Simulation summary

GGA-PBE predicts that TaNbP2 [Imm2] (+0.5% uniaxial strain along [010]) has a mean atomic volume of 16.0 Å³/atom.
GGA-PBEsol predicts that monoclinic Mo$_2$Pt$_4$NiSi$_5$ [Pm, monoclinic] has a DOS within ~0.4 eV of E$_F$ of 0.464 states/eV per atom.
GGA-PBEsol gives a sheet of ZrSn$_2$S$_6$ (fixed TiSn$_2$S$_6$ cell) a CBM depth below vacuum of 5.57 eV.
BLYP gives tetragonal ScZr$_2$C$_3$ [I4/mmm, tetragonal] (biaxial ε$_∥$ = +4.5%, (110) plane) a mean atomic volume of 14.4 Å³/atom.
GGA-PBE gives ZrPt3Si3Ge [Pm] (+1% biaxial strain in the (001) plane) a DOS within ~0.2 eV of E$_F$ of 0.417 states/eV per atom.
SevenNet-l3i5 (machine-learned potential) gives cubic Ru$_5$Rh$_3$ [Im-3m, cubic] a mean atomic volume of 14.0 Å³/atom.
rSCAN predicts that hexagonal Ge$_3$As$_4$ [P6$_3$, hexagonal] (remark: doubtful: it includes the strain energy of another functional's geometry) has a formation enthalpy of 0.18 eV atom⁻¹.
GGA-PBE predicts that La2SSe2 [P-6m2] (-0.5% biaxial strain in the (10-10) plane) (remark: without LO-TO splitting) has a maximum zone-center phonon frequency (no LO-TO splitting) of 304 cm⁻¹.
LDA gives hexagonal BN (boron nitride) [P-6m2, hexagonal] (biaxial ε$_∥$ = +3%, (0001) plane) a mean atomic volume of 9.1 Å³/atom. Measurements on unstrained BN (F-43m) find a volume of 5.91 Å³/atom (diffraction).
PBE+D3(BJ) predicts that trigonal Mo$_2$S$_3$Se [P3m1, trigonal] (+0.5% strain applied along the [11-20] axis) has a lowest optical phonon frequency at Γ (imaginary shown as negative) of 35.04 cm⁻¹, an average high-frequency dielectric constant of 13.30 and a direction-averaged n(0) of 3.647.
PET-MAD-S 1.6 (machine-learned potential) gives hexagonal ScHf$_5$ [P-62m, hexagonal] (at 2 GPa) a mean atomic volume of 22.2 Å³/atom.
GGA-PBEsol predicts that monoclinic MgZnO$_2$ [Pm, monoclinic] (biaxial ε$_∥$ = +1%, (010) plane) has a mean atomic volume of 12.0 Å³/atom.